Computed values

SnGe (P6$_3$mc, #186) by GGA-PBE -> density 5.305 g/cm³, mean distance to the nearest neighbour 2.686 Å, lattice constant a 4.386 Å, lattice constant c 7.191 Å, shortest distance from Sn to another atom 2.686 Å
LiCrS$_2$ (P$\bar{3}$m1, #164) by GGA-PBEsol (remark: not the ground state) -> density 3.357 g/cm³, mean distance to the nearest neighbour 2.434 Å, lattice constant a 3.454 Å, lattice constant c 5.890 Å, mean distance from the Cr site to its 6 nearest neighbours 2.386 Å; vs experiment: density 3.26 g/cm³ (ordered NiAs type, X-ray density, X-ray diffraction), a = 3.464, c = 6.037 Å
GeSiO$_4$ (P2$_1$, #4) by GGA-PBE -> density 2.946 g/cm³, mean distance to the nearest neighbour 1.673 Å, lattice constant a 5.079 Å, lattice constant b 5.116 Å, lattice constant c 7.144 Å, β of the conventional cell 90.28 °
SbNi$_3$ (Pmmn, #59) by GGA-PBEsol -> density 9.960 g/cm³, mean distance to the nearest neighbour 2.551 Å, lattice constant a 4.220 Å, lattice constant b 5.255 Å, lattice constant c 4.478 Å, mean distance from the Sb site to its 12 nearest neighbours 2.606 Å; vs experiment: a = 4.301, b = 5.35, c = 4.526 Å (diffraction, on the paper's own axes)